Simulation summary

PBE predicts that WMoN<sub>2</sub> (P3m1) (remark: doubtful: it includes the strain energy of another functional's geometry) has a formation enthalpy of -0.30 eV/atom.
LDA gives neutral interstitial aluminum in SrCaZr<sub>2</sub>Al<sub>8</sub> (Cm) (36-atom cell, from the pure elements) (remark: doubtful: it includes the strain energy of another functional's geometry) an E<sub>f</sub> of 2.68 eV.
HSE06@PBE gives Mg2Hg2Se3S (Fmm2) a theoretical band gap E<sub>g</sub> of 1.57 eV.
WC gives the (11-20) facet of AlBN<sub>2</sub> (P3m1) (7.1 Å film) (remark: doubtful: it includes the strain energy of another functional's geometry) a surface energy γ of 1.25 J m⁻².
PBE+D3(BJ) predicts that a neutral oxygen interstitial in Al<sub>2</sub>AsSb (R3m) (28-atom cell, from the pure elements) (remark: doubtful: it includes the strain energy of another functional's geometry) has an E<sub>f</sub> of -1.86 eV.
PBE predicts that NbC (F-43m) has a DOS within ~0.2 eV of E<sub>F</sub> of 0.497 states/eV per atom and an average Fermi velocity of 5.339 10⁵ m/s.
vdW-DF-cx predicts that a manganese atom occupying a lithium lattice site in LiOH (P4/nmm) (1 in 16) (remark: doubtful) has a theoretical width of the largest electronic gap close to E<sub>F</sub> of 1.152 eV.
PBEsol predicts that TaNb3Ru4 (Cmmm) has a mean atomic volume of 15.5 Å^3/atom.
PBE predicts that Ta<sub>2</sub>WMo<sub>2</sub> (Cm) has a DOS within ~0.2 eV of E<sub>F</sub> of 0.544 states/eV per atom.
r2SCAN gives zinc blende AlAs a longitudinal sound velocity v<sub>l</sub> (polycrystalline) of 6.082 km s⁻¹, a transverse sound velocity v<sub>t</sub> of the polycrystalline aggregate of 3.495 km s⁻¹ and an elastic Debye temperature θ<sub>D</sub> of 407.2 K. In the lab, AlAs (F-43m) shows a longitudinal speed of sound of 5.7 km/s (approximate, derived from GaAs/AlAs superlattice line frequencies with elastic model, along growth axis, Raman folded acoustic phonons) and a Debye temperature of 417 K (cubic, 300 K).
PBE gives Ta<sub>2</sub>WMoSi<sub>8</sub> (Cmm2) a mean atomic volume of 14.2 Å^3/atom.
PW91 predicts that a silicon atom occupying an aluminum lattice site (site 2 of 2) in NbNiAl<sub>2</sub> (I-4m2) (1 in 18) has a DOS within ~0.4 eV of E<sub>F</sub> of 0.811 states/eV per atom.
PBEsol predicts that Ru2CoNi (Pmmm) has a DOS within ~0.4 eV of E<sub>F</sub> of 1.321 states/eV per atom, a spin polarisation in the vicinity of the Fermi level of -6.07 % and a maximum local spin moment of 0.978 μ_B.
TPSS predicts that Y<sub>4</sub>Hf<sub>3</sub>SnO<sub>14</sub> (R-3m) has an electron band mass of 0.63 m₀.
LDA predicts that an indium atom occupying a molybdenum lattice site in WMoSSe<sub>3</sub> (P3m1) (1 in 4) (remark: doubtful: it includes the strain energy of another functional's geometry) has a substitutional energy of 4.93 eV.
PBEsol predicts that Ta<sub>2</sub>O<sub>5</sub> (Cmmm) has a mean atomic volume of 13.8 Å^3/atom. When Ta2O5 (Pmmm) is measured, the volume is 12.73 Å³/atom (diffraction).